Computed values

Compound & Space group & Case & Method & Mean atomic volume [A^3/atom] & measured \\
\hline
hexagonal zinc metatitanate & - & under uniaxial strain of +2.25% in the [0001] direction & DFT (LDA) & 10.1 & - \\
GaAl$_{3}$N$_{3}$Sb & Amm2 & - & DFT (PBEsol) & 14.1 & - \\
CdN$_{6}$ & C2 & under uniaxial strain of +2.4% in the [100] direction & DFT (r2SCAN) & 14.5 & - \\
ordered Mg$_{0.5}$Cd$_{0.25}$Zn$_{0.25}$Te & Cm & under uniaxial strain of +1.5% in the [010] direction & DFT (PBEsol) & 32.3 & - \\
Ti$_{4}$CN$_{2}$ & I$\bar{4}$m2 & - & r2SCAN+D3(BJ)-ATM+SOC & 10.9 & - \\
indium niobate & Cmmm & - & SevenNet-l3i5+D3(BJ) (machine-learned potential) & 12.7 & InNbO4 (P2/c): volume = 11.96 Å³/atom (diffraction) \\
ordered Ti$_{2}$In$_{0.5}$Ga$_{0.5}$ & C2/m & - & DFT (PBEsol) & 16.8 & - \\
Fe2B & C2/m & - & r2SCAN+rVV10 & 9.2 & Fe2B (I4/mcm): volume = 9.24 Å³/atom (diffraction) \\
nickel digermanide & Pnnm & - & DFT (PBEsol) & 15.1 & - \\
Ba$_{2}$MnZn$_{2}$As$_{2}$O$_{2}$ & I4/mmm & (001) biaxial strain, ε = +0.5% & DFT (PBEsol) & 18.5 & - \\
Ti2C & P-31m & - & optPBE-vdW & 13.2 & - \\
zinc-blende BP & F-43m & - & SevenNet-0 (machine-learned potential) & 11.6 & volume = 11.77 Å³/atom (diffraction) \\
ordered In$_{0.2}$Al$_{0.8}$P$_{0.6}$As$_{0.4}$ & I$\bar{4}$m2 & - & r2SCAN+D3(BJ) & 22.1 & - \\
Ge2Sn3 & R3m & - & HSEsol & 29.1 & - \\
MgZnO2 & P4/mmm & 3 + 3 superlattice & DFT (r2SCAN) & 9.5 & - \\
Rb2NaIrO6 & Fm-3m & - & hybrid DFT (HSE06) & 15.4 & - \\